{"compound": "alpha-cristobalite GeO2", "space_group": "P41212", "system": "(001) surface, 9.1 Å film", "method": "DFT (PBEsol)", "conduction band minimum below the vacuum level [eV]": 6.07}
{"compound": "double perovskite Ba2YNbO6", "system": "(110)-oriented surface, 8.9 Å slab", "method": "PW91", "conduction band minimum below the vacuum level [eV]": 2.61}
{"compound": "B2 AuMg", "system": "(110)-oriented surface, 18.4 Å slab", "method": "PBE+D3", "remark": "doubtful: it includes the strain energy of another functional's geometry", "surface energy [J m-2]": 1.54}
{"compound": "wurtzite GaSb", "space_group": "P6_3mc, no. 186", "system": "(10-10)-oriented surface, 14.9 Å slab", "method": "HSE06@PBE", "theoretical VBM–CBM gap [eV]": 0.90, "experimental value": "GaSb (P63mc): band gap 0.84 eV (nanostructure, monochromated valence EELS onset)"}
{"compound": "Al2NP", "space_group": "P3m1, no. 156", "system": "(11-20)-oriented surface, 10.5 Å slab", "method": "r2SCAN+rVV10", "surface energy [J m-2]": 0.41}
{"compound": "Sr2HfTiO6", "space_group": "I4/m, no. 87", "system": "neutral v_{Hf} center, 40 atoms per supercell", "method": "DFT (PBE)", "average outward movement of the atoms coordinating the defect site [Å]": 0.082, "largest displacement of a host atom [Å]": 0.206}
{"compound": "Mn3Co2IrGe6", "space_group": "Cmmm, no. 65", "method": "WC", "average DOS within approximately ±0.4 eV of the Fermi level [states/eV per atom]": 0.631, "degree of spin polarisation around EF [%]": 5.27, "largest on-site spin moment [μ_B]": 1.916}
{"compound": "In2NAs", "space_group": "Pmn2_1, no. 31", "system": "(100)-oriented surface, 7.8 Å slab", "method": "HSE06 hybrid DFT", "conduction band minimum below the vacuum level [eV]": 4.11}
{"compound": "PtPdSi", "space_group": "F-43m, no. 216", "system": "(110)-oriented surface, 10.1 Å slab", "method": "DFT (PBE)", "average distance from each atom to its closest neighbor [Å]": 2.446, "separation of the film's two opposite outermost atomic planes [Å]": 8.123, "minimum distance between any two atoms [Å]": 2.416}
{"compound": "zinc-blende BP", "system": "(110)-oriented surface, 16.1 Å slab", "method": "DFT (PBEsol)", "conduction band minimum below the vacuum level [eV]": 5.20}
{"compound": "ZrCuSiAs", "space_group": "P4/nmm", "method": "WC", "average DOS within approximately ±0.4 eV of the Fermi level [states/eV per atom]": 0.186}
{"compound": "CdSnSb2", "space_group": "R3m, no. 160", "system": "(11-20)-oriented surface, 4.7 Å slab", "method": "DFT-LDA", "conduction band minimum below the vacuum level [eV]": 4.31}